First-principles data

According to PBEsol, δ′-NbN (space group P63/mmc) has a DOS near E_F (about ±0.2 eV) of 0.204 states/eV per atom and a mean Fermi velocity ⟨v_F⟩ of 4.724 10⁵ m/s.
According to HSE06, the (11-20) LiSbO3 surface (space group R-3) (7.8 Å film) has a VBM depth below vacuum of 8.53 eV.
At the PBE+D3(BJ) level, the (11-20) MgCd2Te3 surface (space group P3m1) (9.3 Å film) shows a VBM depth below vacuum of 5.48 eV.
At the rVV10 level, a two-dimensional crystal of Bi3Sb2AsSe3Te6 (remark: doubtful) shows a VBM depth below vacuum of 5.61 eV.
At the r2SCAN level, the (110) TiTaAl2 surface (space group Pmmm) (9.3 Å film) shows a DOS near E_F (about ±0.2 eV) of 0.798 states/eV per atom.
In the lab, TiB (Pnma) shows a volume of 10.67 Å³/atom (diffraction). According to CHGNet 0.3.0 (machine-learned potential), TiB (space group Pnma) has a volume of 10.7 Å3/atom.
According to PBEsol, a neutral vanadium monovacancy in CV2 (space group P-3m1) (under +2.25% of biaxial strain in the (0001) plane, 27-atom cell) has an average nearest-neighbor outward relaxation at the defect site of 0.050 Å and a maximum atomic displacement in the host lattice of 0.063 Å.
At the LDA level, a two-dimensional crystal of BiSbSeTe2 (space group R3m) (1 layer) shows a cleavage energy of 0.35 J m⁻².